{"compound": "Br1 P1 Zn2", "space_group": "R3̄m, rhombohedral", "method": "DFT-r2SCAN", "near-Fermi-level density of states (DOS, window half-width ≈ 0.2 eV) [states/eV per atom]": 0.141}
{"compound": "Ge1 N2 Zn1", "space_group": "P6̄m2, hexagonal", "method": "LDA (VWN)", "near-Fermi-level density of states (DOS, window half-width ≈ 0.2 eV) [states/eV per atom]": 0.336}
{"compound": "ordered Na₀.₅Li₀.₅NbSe₃", "space_group": "R32, rhombohedral", "system": "at p = 1.5 GPa", "method": "PW91", "near-Fermi-level density of states (DOS, window half-width ≈ 0.2 eV) [states/eV per atom]": 0.203}
{"compound": "Ca1 Nb1 O6 Pb1 Sn1", "space_group": "F4̄3m, cubic", "method": "SevenNet-0 (machine-learned potential)", "remark": "without LO-TO splitting", "maximum zone-center phonon frequency (no LO-TO splitting) [1/cm]": 755}
{"compound": "Pt1 Si1 Zr1", "space_group": "P4₂22, tetragonal", "system": "+1% uniaxial deformation along [100]", "method": "PET-OMAD-S (machine-learned potential)", "mean atomic volume [Å^3/atom]": 19.0, "measured": "unstrained Pt1 Si1 Zr1 (Pnma): volume 16.17 Å³/atom (295 K, diffraction)"}
{"compound": "BaSrZr2O6", "space_group": "Fm-3m", "system": "-2.4% biaxial strain in the (001) plane, other dimensions held", "method": "DFT (LDA)", "effective mass of electrons [m0]": 0.45}
{"compound": "Cu1 H3 K1", "space_group": "I4/mcm, tetragonal", "system": "+2.4% uniaxial deformation along [110]", "method": "PET-OMat-S+D3(BJ) (machine-learned potential)", "remark": "doubtful: the cells may differ in a second way, such as a distortion that only some of them made, so their differences needn't come from the stated change; without LO-TO splitting", "maximum zone-center phonon frequency (no LO-TO splitting) [1/cm]": 1531}
{"compound": "Cd2 Mg1 O4 Sn1", "space_group": "Amm2, orthorhombic", "system": "+1% uniaxial deformation along [010]", "method": "r²SCAN+D3(BJ)", "maximum first-shell Mg–neighbour separation r_max [angstrom]": 2.036, "mean lateral strain ε_lat [%]": -0.279}
{"compound": "diamond (C)", "method": "r²SCAN0", "theoretical Eg [eV]": 6.13, "measured": "band gap 5.4 eV (diamond, 298 K)"}
{"compound": "PtZnGe2", "space_group": "P-3m1", "method": "DFT-r2SCAN", "near-Fermi-level density of states (DOS, window half-width ≈ 0.2 eV) [states/eV per atom]": 0.408, "mean Fermi velocity ⟨vF⟩ [10⁵ m/s]": 7.979}
{"compound": "perovskite KNiF₃", "system": "+3% equibiaxial strain in (001), other strain components zero", "method": "vdW-DF-cx", "net magnetic moment μ [μB per atom]": 0.00}
{"compound": "As1 In7 P6", "space_group": "Imm2, orthorhombic", "system": "-1% uniaxial deformation along [001]", "method": "DFT-PBE", "mean atomic volume [Å^3/atom]": 26.7}